crystal  symmetry  theory  volume [Å3/atom]  measured
PuPb2CsO6  R3, rhombohedral  r2SCAN+U  20.0  -
Sn3P2O8  C2/c, monoclinic  r2SCAN  15.9  Sn3P2O8 (P21/c): volume 16.85 Å³/atom (diffraction)
AuPt8La3  R3m, rhombohedral  r2SCAN  19.4  -
AlZn2Pt8  C2/m, monoclinic  r2SCAN  14.8  -
Ga4RhNiY2  Amm2, orthorhombic  r2SCAN  17.7  -
Np3AgTl4S8  R-3m, rhombohedral  r2SCAN+rVV10  25.9  -
PtY2LiO6  P2_1/c, monoclinic  r2SCAN  11.3  -
C18H16N2S2  P21/c  r2SCAN+rVV10  9.6  -
Sr2LaMn2O7  I4/mmm  r2SCAN+U  12.5  -
C12H20CuN10O6  P-1, triclinic  r2SCAN+rVV10  8.7  -
Y2Au2Al  P4/mbm  r2SCAN  22.6  -
Bi3AlSr3  Cmce, orthorhombic  r2SCAN+rVV10  35.8  -
WNiRh  Imm2  r2SCAN  13.3  -
C5H12GaN  P2_1/c, monoclinic  r2SCAN+rVV10  8.6  -
Pt6PdNi2  C2/m, monoclinic  r2SCAN  14.5  -
IrRu2Sc3  P4/mmm, tetragonal  r2SCAN  16.3  -
Al3ZnMg2  R-3m, rhombohedral  r2SCAN  17.9  -
BaCuPuTe3  Cmcm  r2SCAN+rVV10  31.8  -
GaFe2  P6_3/mmc, hexagonal  r2SCAN  12.6  -
Cu2Yb  Imma, orthorhombic  r2SCAN  17.4  volume 18.22 Å³/atom (diffraction)
Cs2V4O9  I-42d  r2SCAN+U  16.7  -
Fr4PuO5  I4  r2SCAN+rVV10  24.9  -
Au5PdBa12  C2/m, monoclinic  r2SCAN+rVV10  47.4  -
MoBr2Cl2  C2/m, monoclinic  r2SCAN+U+rVV10  26.8  -